crystal & space group & functional & mean atomic volume [Å3/atom] & experimental value \\
\hline
cubic CaZrO$_3$ & - & PBEsol & 13.7 & volume 12.99 Å³/atom (diffraction) \\
w-AlN & - & PBE+D3(BJ) & 10.4 & volume 10.43 Å³/atom (diffraction) \\
zincblende CdTe & F-43m & PBEsol & 34.2 & volume 34.01 Å³/atom (diffraction) \\
InGa$_2$Al$_2$Sb$_5$ & Cm & LDA & 29.1 & - \\
ZrTiO$_4$ & C2/m & rigid-ion Morse (force field) & 12.8 & - \\
Hg$_4$ZnS$_5$ & R3m & Stillinger-Weber (force field) & 23.9 & - \\
LiSi$_2$N$_3$ & Cmc2$_1$ & r2SCAN+D3(BJ) & 9.5 & - \\
Mo$_2$WO$_9$ & Cmmm & PBE & 15.2 & - \\
SnSi$_3$Ge$_4$ & P-43m & GFN1-xTB (tight binding) & 24.1 & - \\
Mn12Si3Ge & Pm-3m & MACE-MPA-0 (machine-learned potential) & 11.1 & - \\
SiC & P-6m2 & PBEsol & 10.9 & SiC (R3m): volume 10.33 Å³/atom (diffraction) \\
Ag$_3$In & P-6m2 & revPBE & 20.4 & Ag3In (Pm-3m): volume 17.79 Å³/atom (diffraction) \\
NiCu$_5$ & C2/m & SevenNet-l3i5 (machine-learned potential) & 11.6 & - \\
SnSi$_4$C$_5$ & Imm2 & PET-OMAD-S (machine-learned potential) & 11.3 & - \\
ReSTe & R3m & PBE+D3(BJ) & 20.1 & ReSTe (F-43m): volume 21.19 Å³/atom (diffraction) \\
MoSeTe & R3m & SevenNet-0+D3(BJ) (machine-learned potential) & 22.4 & - \\
Ga$_6$AsP$_3$N$_2$ & P1 & PET-OMat-S (machine-learned potential) & 17.7 & - \\
MgZn$_3$S$_2$Se$_2$ & Fmm2 & PBEsol & 21.6 & - \\
Sc4AlInN6 & C2/m & r²SCAN & 11.1 & - \\
Li2TaNbO6 & R3 & MACE-MPA-0+D3(BJ) (machine-learned potential) & 10.7 & - \\
Ta$_5$NbO$_9$Se$_3$ & P31m & PBE+D3(BJ) & 14.3 & - \\
bcc Fe & Im-3m & PBEsol & 11.0 & volume 11.76 Å³/atom (298 K, diffraction) \\
NaLaHfZrO$_6$ & I-4 & MACE-MPA-0+D3(BJ) (machine-learned potential) & 13.5 & - \\
SbAs$_7$S$_{12}$ & Pm & PBE+D3(BJ) & 21.1 & - \\
Sr$_3$LaSi$_8$ & C222 & MACE-MPA-0 (machine-learned potential) & 22.3 & - \\
InAlN$_2$ & P3m1 & PBEsol & 12.9 & - \\
InSc$_2$N$_3$ & Amm2 & MACE-MPA-0 (machine-learned potential) & 13.9 & - \\
Hf2SrBaO6 & #123 & SevenNet-l3i5 (machine-learned potential) & 14.5 & - \\
LiFe$_6$Ge$_4$ & R-3m & PBEsol & 12.4 & volume 13.13 Å³/atom (diffraction) \\
SnSi2O6 & C222 & r²SCAN & 16.2 & - \\
Si5CGe4 & Imm2 & MACE-MPA-0 (machine-learned potential) & 19.2 & - \\
InGaSb$_2$ & P3m1 & PET-MAD-S 1.6 (machine-learned potential) & 32.0 & - \\